L12 Ni3Pt by PBEsol => average volume per atom 11.7 A^3/atom
wurtzite ZnO by PBEsol => average volume per atom 11.8 A^3/atom; vs experiment: volume = 11.90 Å³/atom (293 K, diffraction)
NaCl-type ScSb by PET-OMat-S (machine-learned potential) => average volume per atom 25.6 A^3/atom; vs experiment: volume = 25.14 Å³/atom (diffraction)
RbBi2 (I41/amd, tetragonal) by PBE => average volume per atom 38.8 A^3/atom
paraelectric LiNbO3 by PBE => average volume per atom 10.8 A^3/atom; vs experiment: volume = 10.29 Å³/atom (diffraction)
Sn3GeHf2N8 (Pm) by PBE => average volume per atom 16.4 A^3/atom
In2O3 (Pbcn) by MACE-MPA-0 (machine-learned potential) => average volume per atom 12.8 A^3/atom; vs experiment: In2O3 (R-3c): volume = 12.61 Å³/atom (diffraction)
Cs2Ca2Br5Cl (I4/mmm, tetragonal) by PET-OMat-S+D3(BJ) (machine-learned potential) => average volume per atom 35.9 A^3/atom
Cu2NiO4 (Imma, orthorhombic) by PBE => average volume per atom 10.2 A^3/atom
In4GaP2Sb3 (Cm, monoclinic) by PET-OMAD-S (machine-learned potential) => average volume per atom 29.3 A^3/atom
Co4HfZrSi4 (C2/m, monoclinic) by PBEsol => average volume per atom 13.1 A^3/atom
Na2CoRuO4 (C2/m, monoclinic) by PET-OMat-S (machine-learned potential) => average volume per atom 11.1 A^3/atom
6H-ZnS by PBE => average volume per atom 20.2 A^3/atom; vs experiment: ZnS (16-layer polytype, P63mc): volume = 19.78 Å³/atom (diffraction)
vacancy-ordered double perovskite Rb2SnBr6 by PBEsol => average volume per atom 33.3 A^3/atom
VMoN2 (P-6m2, hexagonal) by PET-OMAD-S (machine-learned potential) => average volume per atom 9.1 A^3/atom
PbSO3 (P21/m) by r2SCAN => average volume per atom 14.7 A^3/atom; vs experiment: volume = 14.77 Å³/atom (diffraction)